According to r2SCAN, Nb2CH2 (P-3m1) has a cell volume per atom of 9.3 Å^3/atom.

According to r2SCAN+rVV10, rhombohedral CdIn4SSb4 (R3m, rhombohedral) has a cell volume per atom of 33.0 Å^3/atom.

According to r2SCAN, tetragonal Nb3Tc2 (I4/mmm, tetragonal) has a cell volume per atom of 16.4 Å^3/atom.

At the r2SCAN+U level, Sr2MnO4 (I4/mmm) shows a cell volume per atom of 12.8 Å^3/atom. Measurements on it find a volume of 12.80 Å³/atom (diffraction).

At the r2SCAN level, α-strontium germanate shows a cell volume per atom of 16.0 Å^3/atom. Measurements on it find a volume of 15.91 Å³/atom (293 K, diffraction).

According to r2SCAN, tetragonal Bi2CoHf4 (I4/mcm, tetragonal) has a cell volume per atom of 22.4 Å^3/atom.

According to r2SCAN, trigonal ordered Ba0.875Sr0.125Bi2O6 (P-31m, trigonal) has a cell volume per atom of 17.3 Å^3/atom.

At the r2SCAN level, Sr2Rh3Cu (R-3m) shows a cell volume per atom of 18.8 Å^3/atom.

At the r2SCAN level, beta-germanium(IV) nitride (P63/m, hexagonal) (NSP calculation) shows a cell volume per atom of 12.3 Å^3/atom.

At the optB86b-vdW level, monoclinic hafnium molybdate (C2/m, monoclinic) shows a cell volume per atom of 14.7 Å^3/atom.

At the r2SCAN level, tetragonal ordered TiGa1.5Al0.5 (I-4m2, tetragonal) shows a cell volume per atom of 15.4 Å^3/atom.

At the r2SCAN+rVV10 level, monoclinic ordered VTe0.5Se1.5 (Pm, monoclinic) shows a cell volume per atom of 21.9 Å^3/atom.

According to r2SCAN, hexagonal Ge3Sc10Te3 (P-62m, hexagonal) has a cell volume per atom of 21.3 Å^3/atom.

According to r2SCAN, triclinic Ag9Cu31 (P1, triclinic) has a cell volume per atom of 12.8 Å^3/atom.

According to r2SCAN+U+rVV10, monoclinic Cs4Cu3F10 (C2/m, monoclinic) has a cell volume per atom of 17.7 Å^3/atom. As measured, Cs4Cu3F10 (P-1) has a volume of 18.43 Å³/atom (diffraction).

At the r2SCAN level, orthorhombic ordered Hf0.5Zr0.5O2 (Cmmm, orthorhombic) shows a cell volume per atom of 12.7 Å^3/atom.